Q: What does PBEsol give for CdMg6S7 (#160)?
A: The elastic modulus C13 is 39.85 GPa, the elastic modulus C33 is 94.30 GPa, the elastic modulus C44 is 15.65 GPa, the ν (Hill average) is 0.359, the isotropic aggregate V_P is 5.729 km/s and the aggregate shear-wave velocity V_S is 2.684 km/s.

Task: estimate the PBEsol+DMFT result for CrB4 (chromium tetraboride) (#71) (biaxially strained by +0.8% in the (001) plane).
Answer: largest long-lived d-shell local moment in the paramagnetic state 0.061 μB, largest instantaneous d-electron local moment 1.786 μB and quasiparticle mass enhancement 1.111

Task: estimate the r²SCAN+D3(BJ) result for CuSeO3 (P-1) (at 8 GPa) (remark: not the ground state).
Answer: maximum local spin moment 0.668 μB
Experimentally, CuSeO3 (monoclinic, P21/c) at ambient pressure has an ordered moment of 0.73 μB (for Cu, 1.5 K, neutron diffraction).

Q: What does r2SCAN give for C2Sc2V (#15)?
A: The resistivity ρ at 300 K is 38.8 uOhm cm.

Q: What does r2SCAN give for Pb4SnTe5 (#71) (remark: doubtful)?
A: The CBM effective mass is 0.14 m_0.

Q: What does PBEsol give for BaCaY4O8 (F-43m)?
A: The static dielectric constant ε_0 is 14.6.

Task: estimate the MACE-MPA-0 (machine-learned potential) result for Ca2Mg2SnGe (Imma).
Answer: aggregate shear-wave velocity V_S 2.782 km/s and Debye characteristic temperature from elastic data 311.4 K

Task: estimate the HSEsol result for ordered In0.5Ga0.5S0.5Se0.5 (#160).
Answer: calculated bandgap energy 1.40 eV

Q: What does DD-r²SCANH give for ordered Mg0.25Zn0.75Se0.5Te0.5 (#6) (lattice fixed to that of CdZn3Se2Te2)?
A: The calculated E_g (direct) is 2.179 eV.

Q: What does vdW-DF-C09 give for KAuSe (Cmcm) (remark: doubtful: it relaxed to a cell whose proportions differ from the given one's by over 8%)?
A: The atomic volume is 26.9 Å³ per atom.
In the lab, it shows a volume of 29.27 Å³/atom (diffraction).

Task: estimate the PBEsol result for YAlN2 (P3m1).
Answer: direction-averaged n(0) 2.501 and n_e − n_o -0.136

Q: What does LDA give for HgS2Sn (#186)?
A: The atomic volume is 25.0 Å³ per atom.